Compound, Space group, Case, Functional, Remark, Result, lab value
Fe2GaN, P21, +1% biaxial strain in the (010) plane, PBEsol, -, net magnetization 0.47 μ_B/atom, -
cubic Cs3Sb, -, at 1.5 GPa, PBEsol, -, a 8.749 Å; ρ_calc 5.162 g/cm³; mean NN distance 3.788 Å; shortest bond length from Cs to its first coordination sphere 3.788 Å; longest Cs bond length in the first coordination shell 3.788 Å; volumetric strain -9.466 %, "Cs3Sb (Fm-3m) at ambient pressure: a = 9.128 Å (powder); Cs3Sb (cubic, Fm-3m) at ambient pressure: density = 4.4 g/cm³"
CrNbO4, I-4m2, -, LDA+U, -, calculated E_gap 0.74 eV, "CrNbO4 (alloy, P42/mnm): band gap = 2.39 eV (UV-vis diffuse reflectance)"
C7NbTa6, R-3m, at 3 GPa, PBEsol, -, V/N 10.9 Å³/atom, -
CoNi4Si10, Immm, +1% uniaxial strain along [001], PBE, -, electronic density of states near the Fermi level (within about 0.4 eV) 0.238 states/eV per atom; ΔE vs. the undeformed cell 0.585 meV/atom; uniaxial normal stress (compression negative) 1.536 GPa, -
Ba2BiTaO6, Pmm2, on the lattice of Pb2BiTaO6, PBEsol, doubtful, harmonic mean of the directional hole effective masses 1.041 m_e, -
NbO5Ta, C2/m, -, r2SCAN, -, V/N 13.8 Å³/atom, -
CoO2Zn, Cm, -1% biaxial strain in the (001) plane, MACE-MPA-0 (machine-learned potential), -, ΔE vs. the undeformed cell 1.332 meV/atom; avg. in-plane stress (+ = tension) -1.732 GPa, -
PtCo3Si4, Amm2, -, PBEsol, -, electronic density of states near the Fermi level (within about 0.2 eV) 0.598 states/eV per atom; spin polarisation near the Fermi level -30.15 %; largest local spin magnetic moment μ_spin 0.435 μ_B, -
Al3As2Sb, I-4m2, -, AM05, -, lowest optical-branch frequency at the BZ center (negative for an imaginary mode) 69.24 1/cm, -
ReSTe, P-6m2, -, PET-OMat-S (machine-learned potential), doubtful: it includes the strain energy of another functional's geometry, enthalpy of formation 0.01 eV/atom, -
InSb2AlN4, P-4m2, -, r2SCAN, -, electronic density of states near the Fermi level (within about 0.2 eV) 0.324 states/eV per atom, -
FeCd13, C2/m, -, PBEsol, -, Cd-site bond distance averaged over the first neighbor shell 3.052 Å, -
As2In5PSb2, R3m, -1.5% biaxial strain in the (0001) plane, PBE, -, ΔE vs. the undeformed cell 4.248 meV/atom; avg. in-plane stress (+ = tension) -1.466 GPa, -
mullite-type Al4Bi2O9, -, +2% uniaxial strain along [010], LDA, -, calculated E_g (direct) 2.698 eV, -
bcc Ta, -, -, PBE, -, electronic density of states near the Fermi level (within about 0.2 eV) 1.352 states/eV per atom; average electron speed at the Fermi level 5.880 10⁵ m/s; VRH shear modulus G 65.26 GPa; Young's modulus (Voigt–Reuss–Hill average) 176.2 GPa; elastic tensor component C11 263.9 GPa; elastic tensor component C12 160.7 GPa, "shear modulus = 69 GPa (annealed), Young's modulus = 186 GPa (bulk), C11 = 267 GPa (single crystal, 300 K), C12 = 161 GPa (bcc, single crystal, 298 K)"